- ordered Cd0.5Hg0.5Se (P-4m2): PBEsol elastic stiffness constant C44 21.85 GPa, Poisson's ratio (Hill) 0.371, polycrystalline longitudinal sound velocity 3.229 km s⁻¹, shear sound speed (polycrystalline) 1.462 km s⁻¹, Debye temperature from elastic wave velocities 160.6 K
- NaNiO2 (P-1): PBEsol highest spin moment of any atom 0.657 μ_B [lab value: NaNiO2 (monoclinic Jahn-Teller distorted layered structure, C2/m): ordered moment = 1 μB (powder, for Ni, neutron diffraction)]
- ordered Sc0.5Al0.5N (P4/mmm), +1.6% biaxial strain in the (110) plane, other dimensions held: WC effective mass of electrons 0.23 m_0
- Na3SbO4 (P-43n), +2% biaxial strain in the (111) plane: PW91 directional harmonic mean hole mass ⟨1/mh*⟩⁻¹ 3.256 m_0, strain energy per atom 1.513 meV atom⁻¹, avg. in-plane stress (+ = tension) 0.739 GPa
- K3ZnH5 (I4/mcm), +1.5% biaxial strain in the (100) plane: HSE06@PBE computed E_gap 4.79 eV
- TiTaNb3Ru5 (Pm): PBEsol (remark: doubtful: it includes the strain energy of another functional's geometry) enthalpy of formation -0.32 eV atom⁻¹
- CoIr (P-3m1): PBEsol intraband plasma energy for polarisation parallel to the c axis 5.734 eV, (ρλ)_avg over directions 6.148 10⁻¹⁶ Ω m², resistivity–mean free path product in the basal plane 5.916 10⁻¹⁶ Ω m², c-axis resistivity scaling figure of merit (ρ0λ) 6.672 10⁻¹⁶ Ω m²
- K4PbTe3 (I4/mcm), on the lattice of Tl4PbTe3: PBE0 computed Eg (direct) 1.967 eV
- NaGa4 (I4/mmm), +1% uniaxial strain along [001]: LDA volume 18.8 Å³/atom [lab value: unstrained NaGa4 (I4/mmm): volume = 19.96 Å³/atom (diffraction)]
- Ta3Nb3Si2 (R32): LDA mean density of states in a window of roughly ±0.2 eV centred on EF 1.155 states/eV per atom
- SnPbGeSi (Pmm2): PBEsol volume 29.1 Å³/atom
- KNO3 phase IV (Pnma), +3% biaxial strain in the (001) plane, other dimensions held: HSE06@PBE computed E_gap 5.04 eV